Task: estimate the DFT-r2SCAN result for the (101) facet of MgMo4Ir5 (space group P4/mmm, No. 123) (11.0 Å film).
Answer: electronic density of states near the Fermi level (within about 0.2 eV) 0.749 states/eV per atom

Task: estimate the DFT-HSE06 result for a film, in (001) orientation, of Ca2ScO3 (about 10 Å thick ({110} on the underlying cubic axes), with Mg for the outermost Ca).
Answer: electronic density of states near the Fermi level (within about 0.2 eV) 0.211 states/eV per atom

Q: What does DFT-HSE06 give for the (10-10) facet of PdPtGe (space group P63mc, No. 186) (10.6 Å film)?
A: The electronic density of states near the Fermi level (within about 0.2 eV) is 0.362 states/eV per atom.

Task: estimate the DFT-HSE06 result for a (110) film of Mg2Sc3Ni2 (about 11 Å thick (on the ordered crystal's own axes), with Li for the outermost Mg).
Answer: electronic density of states near the Fermi level (within about 0.2 eV) 0.502 states/eV per atom, spin polarization P close to the Fermi level -4.60 % and max. atomic spin moment m_s 0.610 Bohr magnetons

Task: estimate the DFT-r2SCAN result for the (110) surface of SrCuGe (space group I41md) (7.6 Å film).
Answer: electronic density of states near the Fermi level (within about 0.2 eV) 0.634 states/eV per atom

Q: What does DFT-HSE06 give for WC-type HfS?
A: The electronic density of states near the Fermi level (within about 0.2 eV) is 0.048 states/eV per atom.

Q: What does OFR2 give for the (10-10) facet of ReO3 (space group P6/mmm, No. 191) (15.4 Å film)?
A: The electronic density of states near the Fermi level (within about 0.2 eV) is 0.246 states/eV per atom.

Q: What does HSE03 give for a film, in (110) orientation, of Ba2MgAu (about 8 Å thick (on the ordered crystal's own axes), with Cu for the outermost Au)?
A: The electronic density of states near the Fermi level (within about 0.2 eV) is 1.032 states/eV per atom.

Q: What does DFT-r2SCAN give for the (10-11) facet of D019 WIr3 (space group P63/mmc, No. 194) (12.9 Å film)?
A: The electronic density of states near the Fermi level (within about 0.2 eV) is 0.746 states/eV per atom.

Task: estimate the DFT-HSE06 result for a film, in (110) orientation, of Ag3CuAl2 (about 9 Å thick (on the ordered crystal's own axes), with Pt for the outermost Ag) (remark: doubtful).
Answer: electronic density of states near the Fermi level (within about 0.2 eV) 0.218 states/eV per atom

Task: estimate the DFT-PBEsol result for the (10-10) facet of Sc3Ir2Co (space group P-3m1, No. 164) (3.9 Å film).
Answer: electronic density of states near the Fermi level (within about 0.2 eV) 0.687 states/eV per atom and max. atomic spin moment m_s 0.000 Bohr magnetons

Q: What does DFT-HSE06 give for the (110) facet of Zr3RuO (space group Cmcm, No. 63) (6.3 Å film)?
A: The electronic density of states near the Fermi level (within about 0.2 eV) is 0.348 states/eV per atom.

Task: estimate the DFT-r2SCAN result for Mn3Ge (space group Pm-3m, No. 221).
Answer: electronic density of states near the Fermi level (within about 0.2 eV) 0.610 states/eV per atom, Fermi-surface average of v_F 2.892 10⁵ m/s, spin polarization P close to the Fermi level -42.54 % and max. atomic spin moment m_s 3.245 Bohr magnetons
As measured, Mn3Ge (D0_19, P63/mmc) has an ordered moment of 2.4 μB (for Mn, 77 K, composition Mn3.4Ge).

Q: What does DFT-HSE06 give for the (010) facet of LaNiAu2 (space group Cmcm, No. 63) (14.6 Å film)?
A: The electronic density of states near the Fermi level (within about 0.2 eV) is 0.437 states/eV per atom.

Task: estimate the DFT-PBEsol result for La2SbO2 (space group I4/mmm).
Answer: electronic density of states near the Fermi level (within about 0.2 eV) 0.173 states/eV per atom

Task: estimate the DFT-r2SCAN result for Sc3As2S (space group Immm, No. 71).
Answer: electronic density of states near the Fermi level (within about 0.2 eV) 0.293 states/eV per atom

Q: What does TM give for the (11-20) facet of SrCaPtAl (space group R3m, No. 160) (6.5 Å film) (remark: doubtful)?
A: The electronic density of states near the Fermi level (within about 0.2 eV) is 0.874 states/eV per atom.

Task: estimate the DFT-PBEsol result for Tb2Pd2In (space group P4/mbm).
Answer: electronic density of states near the Fermi level (within about 0.2 eV) 3.450 states/eV per atom, spin polarization P close to the Fermi level -82.85 % and max. atomic spin moment m_s 5.857 Bohr magnetons
Experimentally, it has an ordered moment of 8.7 μB (for Tb, 1.7 K, neutron powder diffraction).

Task: estimate the r2SCAN+SOC result for the (11-20) facet of RhPd (space group P3m1, No. 156) (9.5 Å film).
Answer: electronic density of states near the Fermi level (within about 0.2 eV) 1.695 states/eV per atom

Task: estimate the DFT-PBEsol result for the (10-10) facet of ScPdGa (space group P-62m, No. 189) (18.9 Å film).
Answer: electronic density of states near the Fermi level (within about 0.2 eV) 0.701 states/eV per atom

Task: estimate the DFT-HSE06 result for the (110) surface of WPt5Cu4 (space group P4/mmm) (3.9 Å film).
Answer: electronic density of states near the Fermi level (within about 0.2 eV) 0.645 states/eV per atom

Q: What does PBEsol+D3(BJ) give for AuAg (space group Pmma, No. 51)?
A: The electronic density of states near the Fermi level (within about 0.2 eV) is 0.281 states/eV per atom and the Fermi-surface average of v_F is 11.73 10⁵ m/s.

Task: estimate the DFT (LDA) result for the (100) facet of IrAlO4 (space group Cmmm, No. 65) (9.3 Å film).
Answer: electronic density of states near the Fermi level (within about 0.2 eV) 0.483 states/eV per atom

Q: What does DFT-PBEsol give for the (10-11) facet of V7W6 (space group R-3m, No. 166) (12.6 Å film)?
A: The electronic density of states near the Fermi level (within about 0.2 eV) is 1.056 states/eV per atom.